Simulation summary

MgSnO3 (R3c), -1% uniaxial strain along [0001] | PET-OMat-S (machine-learned potential) (remark: without LO-TO splitting) | highest zone-center phonon frequency: 645 cm⁻¹
InCu7O4 (P2/m) | DFT-PBE (remark: doubtful: it includes the strain energy of another functional's geometry) | formation energy: -0.41 eV per atom
CoNi2B3 (#38), +2% biaxial strain in the (001) plane | DFT-PBE | volume: 8.2 Å³ per atom
Ba2BiNbO6 (#123), at 7.5 GPa | DFT-r2SCAN | change in volume: -5.113 %
TeSe (#5), C2 order with 33% unlike pairs | DFT-PBE (remark: doubtful: it includes the strain energy of another functional's geometry) | formation energy: 0.04 eV per atom
ordered Ga0.5Al1.5S3 (#146), +0.8% biaxial strain in the (0001) plane | HSE06+D3(BJ) | calculated smallest direct gap: 3.063 eV
Sr3Ru2SnO9 (#65) | DFT-PBE | density of states within about 0.4 eV of the Fermi level: 0.309 states/eV per atom | spin polarisation near the Fermi level: -22.79 % | largest spin moment on one atom: 1.430 μB
W2MoVS8 (#25) | PBE+D3(BJ) | lattice constant a: 3.151 Å | lattice constant b: 11.90 Å | lattice constant c: 5.463 Å | density: 6.248 g/cm³ | mean distance to the nearest neighbour: 2.380 Å | shortest distance from V to its first shell of neighbours: 2.346 Å
w-BN (#186), +3% uniaxial strain along [11-20], other dimensions held | HSE06@PBE | calculated smallest direct gap: 9.547 eV [measured: BN (hexagonal (h-BN), P63/mmc): smallest direct gap = 6.45 eV (film, doped, 300 K, photocurrent excitation spectroscopy)]
NaH (#225), -2.4% uniaxial strain along [001] | TPSS | calculated band gap: 4.23 eV
AuAsO2 (#166) | PW91 | calculated smallest direct gap: 1.578 eV
ordered Cd0.2Zn0.8Te (#119), +1% biaxial strain in the (001) plane | DFT-PBE | strain normal to the (001) plane: -1.116 %